DFT results

NaWF6 (Fm-3m); PET-OMat-S (machine-learned potential) (remark: without LO-TO splitting); ω_max(Γ): 647 cm-1
MoPd6Au2 (C2/m); MACE-MPA-0 (machine-learned potential) (remark: without LO-TO splitting); ω_max(Γ): 176 cm-1
ordered Ta0.5Nb0.5VGe0.5Si0.5 (Pm); PET-OMat-S (machine-learned potential) (remark: without LO-TO splitting); ω_max(Γ): 406 cm-1
ordered Sn0.25Ge0.125Si0.625 (Cmm2); SevenNet-0 (machine-learned potential) (remark: without LO-TO splitting); ω_max(Γ): 416 cm-1
CdRuNi2C (P4/mmm); MACE-MPA-0 (machine-learned potential) (remark: without LO-TO splitting); ω_max(Γ): 427 cm-1
SrAuBiSe3 (P2_1/m); PET-OMat-S (machine-learned potential) (remark: without LO-TO splitting); ω_max(Γ): 174 cm-1
Ni2Mn (P-3m1); DFT (r2SCAN) (remark: not the ground state; doubtful; without LO-TO splitting); ω_max(Γ): 264 cm-1
PbZn7S7Se (P3m1); PET-MAD-S 1.6 (machine-learned potential) (remark: without LO-TO splitting); ω_max(Γ): 322 cm-1
Nb4W2RhCu (R-3m); DFT (PBEsol) (remark: without LO-TO splitting); ω_max(Γ): 208 cm-1
UCoGa5 (P4/mmm); DFT (r2SCAN) (remark: without LO-TO splitting); ω_max(Γ): 262 cm-1
TaMoIr2Co4 (Cmmm); PET-OMat-S (machine-learned potential) (remark: without LO-TO splitting); ω_max(Γ): 241 cm-1
carbon dioxide (CO2) (P4_2/mnm), at 2 GPa; DFT (LDA) (remark: without LO-TO splitting); ω_max(Γ): 2388 cm-1; vs experiment: CO2 (alpha-CO2 (cubic), Pa-3): highest zone-centre phonon 2344 cm⁻¹ (film, 65 K, infrared transmission spectroscopy)
NbMnGaC (P-6m2); PET-OMat-S (machine-learned potential) (remark: without LO-TO splitting); ω_max(Γ): 617 cm-1
Y6N5F (C2/m); PET-MAD-S 1.6 (machine-learned potential) (remark: without LO-TO splitting); ω_max(Γ): 527 cm-1
Cu4Pd3Sn3 (P3m1); MACE-MPA-0 (machine-learned potential) (remark: without LO-TO splitting); ω_max(Γ): 228 cm-1
Mg3Nb2O8 (C2/m); DFT (PBEsol) (remark: without LO-TO splitting); ω_max(Γ): 844 cm-1
Ru7RhNi2 (P3m1); PET-OMat-S (machine-learned potential) (remark: without LO-TO splitting); ω_max(Γ): 264 cm-1
Ni2PdIn4 (R-3m); SevenNet-0 (machine-learned potential) (remark: without LO-TO splitting); ω_max(Γ): 193 cm-1
Ta4V3 (P6/mmm); hybrid DFT (HSE06) (remark: without LO-TO splitting); ω_max(Γ): 292 cm-1
ordered Rb1.5K0.5HgPb (Pm); DFT (r2SCAN) (remark: without LO-TO splitting); ω_max(Γ): 135 cm-1
Fe5Co5PtNi (Imm2); EAM (force field) (remark: without LO-TO splitting); ω_max(Γ): 320 cm-1
MgZr4N5 (Immm); PET-MAD-S 1.6 (machine-learned potential) (remark: without LO-TO splitting); ω_max(Γ): 528 cm-1
Au2Pd3NiIn2 (Amm2); DFT (PBEsol) (remark: without LO-TO splitting); ω_max(Γ): 202 cm-1
Cs3Cl2Br (P-6m2); DFT (LDA) (remark: without LO-TO splitting); ω_max(Γ): 161 cm-1